Computed values

- Ga2S2Te (I41md), neutral S vacancy, 30-atom cell: PBE mean outward displacement of first-shell atoms from the defect site 0.048 Å, largest displacement of a host atom 1.023 Å
- YRu₂Si₂ (I4/mmm), point defect Hf_Y, 1 in 5: WC (remark: doubtful: it includes the strain energy of another functional's geometry) substitutional energy 1.0 eV
- CdB₂ZrO₆ (R3̄): PBE0@PBE calculated largest spacing between adjacent energy levels near the Fermi level 6.231 eV, calculated HOMO-LUMO energy gap ΔE_HL 6.231 eV
- fluorite-type NiSi₂, (110) facet, 9.5 Å film: PBE (remark: doubtful: it includes the strain energy of another functional's geometry) surface energy 1.2 J/m^2
- Al2PAs (R3m), (11-20) surface, 7.9 Å film: LDA E_vac − E_VBM 5.7 eV
- HfTe₂ (P3̄m1), sheet, 3 layers: PBE+D3(BJ) mean distance to the closest neighbouring atom 2.873 Å, separation of the outermost nuclei along the surface normal 16.82 Å, average layer-to-layer distance 6.610 Å
- β-ThCl₄, (110) facet, 11.9 Å film: HSEsol E_vac − E_VBM 9.1 eV
- rock-salt PbSe (Fm-3m): r2SCAN calculated band-gap energy 0.7 eV [experiment: band gap 0.27 eV (powder, diffuse reflectance)]
- SiGe (C2/c), neutral Si vacancy, 32-atom cell: r2SCAN mean outward displacement of first-shell atoms from the defect site -0.390 Å, largest displacement of a host atom 1.120 Å
- H8AsPF2 (Cm): PBE+D3(BJ) calculated band-gap energy 5.0 eV
- Ti₃SiO₈ (Immm): vdW-DF2 calculated band-gap energy 1.5 eV
- NaZrAl₄ (Pm), point defect Hg_Al (site 1 of 4), 1 in 16: PBEsol substitutional energy 0.0 eV